Crystal, Symmetry, Case, Functional, Remark, Result, expt.
ordered In0.4Al0.6As, #8, "Se_As (site 2 of 3), 1 in every 15 substituted", rev-vdW-DF2, -, computed widest band gap in the vicinity of the Fermi level 0.482 eV; computed E_gap (HOMO-LUMO) 0.000 eV, -
ilmenite-type ZnSnO3, R-3, "Cu substituting for Zn, 12.5% Cu", PBE, -, computed widest band gap in the vicinity of the Fermi level 0.601 eV; computed E_gap (HOMO-LUMO) 0.000 eV, "undoped ZnSnO3 (R-3): optical gap 3.7 eV (at an unstated temperature, by optical absorption)"
Hf3Ge3N8, #146, "C_N (next to 3 Hf), doped with 6.25% carbon", HSE06@PBE, doubtful, computed widest band gap in the vicinity of the Fermi level 1.513 eV; total spin magnetic moment of the cell 1 Bohr magnetons; largest single-site spin moment (m_max) 0.161 Bohr magnetons, -
SnHfS4, #164, -, HSEsol, -, computed widest band gap in the vicinity of the Fermi level 1.621 eV; computed E_gap (HOMO-LUMO) 1.621 eV, -
MgZn3Te4, I-42m, "neutral Zn interstitial, 32-atom cell", PBEsol, -, computed widest band gap in the vicinity of the Fermi level 0.325 eV; computed E_gap (HOMO-LUMO) 0.175 eV, "undoped MgZn3Te4 (alloy, F-43m): band gap 2.4 eV (UV-vis-NIR transmittance)"
GeTe, -, two-dimensional structure, r²SCAN, -, computed widest band gap in the vicinity of the Fermi level 0.891 eV; computed E_gap (HOMO-LUMO) 0.891 eV, -
NbAlPb2O6, #6, "neutral V_Pb, calculated in a cell of 30 atoms", HSE06@PBE, -, computed widest band gap in the vicinity of the Fermi level 1.983 eV; computed E_gap (HOMO-LUMO) 1.204 eV, -
ordered Ge0.5Si0.5O2, #20, "neutral Si_Ge, calculated in a cell of 24 atoms", r²SCAN, -, computed widest band gap in the vicinity of the Fermi level 5.284 eV; computed E_gap (HOMO-LUMO) 5.284 eV, -
epsilon-InSe, -, "neutral V_Se (site 2 of 2), calculated in a cell of 32 atoms", HSE06@PBE, -, computed widest band gap in the vicinity of the Fermi level 0.719 eV; computed E_gap (HOMO-LUMO) 0.719 eV, "undoped InSe (P-6m2): band gap 1.31 eV (4 K, near-band-edge photoluminescence peak)"
Be3Cd3S5Se, #156, "neutral V_Be (site 3 of 3), calculated in a cell of 36 atoms", HSE06, -, computed widest band gap in the vicinity of the Fermi level 2.077 eV; computed E_gap (HOMO-LUMO) 0.000 eV; largest single-site spin moment (m_max) 0.443 Bohr magnetons, -
Al2GaSb3, #156, -, PBEsol+D3(BJ), -, computed widest band gap in the vicinity of the Fermi level 0.422 eV; computed E_gap (HOMO-LUMO) 0.422 eV, -
greenockite (CdS), -, "Ga_Cd, 1 in every 18 substituted", BLYP, -, computed widest band gap in the vicinity of the Fermi level 1.201 eV; computed E_gap (HOMO-LUMO) 0.000 eV, "undoped CdS (wurtzite, P63mc): band gap 2.42 eV (at Γ)"